First-principles data

compound, space group, functional, bulk modulus K [GPa], experimental value
AuPd, Pm-3m, DFT (PBE), 149, -
ordered ZnS0.8Te0.2, I-4m2, Stillinger-Weber (force field), 88, -
Sc2In2AlN5, R3m, PET-OMat-S (machine-learned potential), 187, -
Pb2SnLa, P4/mmm, r2SCAN meta-GGA, 54, -
ferroelectric LiNbO3, R3c, DFT (PBE), 103, "bulk modulus = 114.9 GPa (trigonal, single crystal, 293 K, Hill average of single-crystal constants, adiabatic, resonance)"
Zn4TeSSe2, Pm, DFT (PBEsol), 63, -
ordered Zn0.75Cd0.25S, P-43m, Stillinger-Weber (force field), 85, -
LiCo2, P63/mmc, MACE-MPA-0 (machine-learned potential), 97, -
GaIn5As3Sb3, Pm, PET-MAD-S 1.6 (machine-learned potential), 50, -
ordered Cd0.5Zn0.5Cl2, C2/m, PBE+D3(BJ), 24, -
CdTe, -, DFT (PBEsol), 41, "bulk modulus = 42 GPa (zincblende, powder, high-pressure XRD)"
HgPt2Fe, P4/mmm, DFT (PBE), 159, -